First-principles data

Formula  Symmetry  Theory  Result  measured
monoclinic Hg3HfSe2Cl6  P21/c  r2SCAN+rVV10  mean Bader basin volume (Hg) 24.4 Å³; mean Bader basin volume (Hf) 11.4 Å³; mean Bader basin volume (Se) 27.7 Å³; mean Bader basin volume (Cl) 29.7 Å³  -
monoclinic copper scandium tin selenide (CuScSnSe3)  P21/m  r2SCAN meta-GGA  calculated least direct gap slope with log volume -0.42 eV; hydrostatic bulk modulus 42.5 GPa  -
monoclinic bismuth zinc oxide (Bi4ZnO9)  P2/c  r2SCAN meta-GGA  nearest neighbours (Zn–O) 1.98 Å; nearest neighbours (Bi–O) 2.07 Å  -
Ni6IrPt  P4/mmm  r2SCAN meta-GGA  absorption of a small sphere in water (400 to 700 nm) 12 μm²/μm³; absorption of a small sphere in water (700 to 1350 nm) 3.3 μm²/μm³  -
cubic rubidium lithium zinc fluoride (RbLi4Zn3F12)  Im-3  r2SCAN meta-GGA  nearest neighbours (Zn–F) 1.91 Å; nearest neighbours (Li–F) 2.03 Å; nearest neighbours (Rb–F) 2.79 Å  -
Sr3Pd2Zn3  Cmcm  r2SCAN meta-GGA  plasma frequency 3.07 eV; rms Fermi velocity 4.24 ×10⁵ m/s; resistivity times mean free path 24.7 ×10⁻¹⁶ Ω m²; lowest plasma frequency 2.33 eV; highest plasma frequency 3.71 eV; resistivity times mean free path along best axis 18.0 ×10⁻¹⁶ Ω m²  -
monoclinic scandium tin selenide (Sc6SnSe3)  P21/m  r2SCAN meta-GGA  nearest neighbours (Sc–Se) 2.58 Å; nearest neighbours (Sc–Sn) 2.91 Å  -
monoclinic copper scandium sulfide (CuScS2)  C2/m  r2SCAN meta-GGA  volume 18 Å³/atom  CuScS2 (P3m1): volume 18.40 Å³/atom (diffraction)
trigonal rubidium yttrium magnesium bromide (RbYMgBr6)  P-31c  HSE06 hybrid DFT  calculated band gap 5.6 eV  -
rhombohedral rubidium strontium beryllium hydride (Rb2SrBe2H8)  R-3m  r2SCAN+rVV10  energy of formation -0.4 eV/atom  -
NaTlSiF6  P312  HSE06 hybrid DFT  calculated band gap 6.7 eV  -
hexagonal Ca-Mg-In-Ga compound Ca3Mg3InGa2  P-62m  r2SCAN meta-GGA  colour CIELAB (L*) 82; colour CIELAB (a*) 4; colour CIELAB (b*) -1; colour CIELAB (C*) 4  -
Sc5Ni4Pt  P4/mmm  r2SCAN meta-GGA  absorption of a small sphere in water (400 to 700 nm) 23 μm²/μm³; absorption of a small sphere in water (700 to 1350 nm) 8.2 μm²/μm³  -
monoclinic C8H6Br4  P21/c  r2SCAN+rVV10 shifted to the HSE06 gap  refractive index at long wavelengths 1.89; electronic permittivity 3.58; refractive index at 589 nm 1.95; birefringence at long wavelengths 0.249; birefringence at 589 nm 0.289; Abbe number 20  -
YSc2Ag2  P4/mbm  r2SCAN meta-GGA  energy of formation -0.2 eV/atom  -
rhombohedral sodium actinium sulfide (Na3AcS3)  R-3  r2SCAN+rVV10  volume 27 Å³/atom  -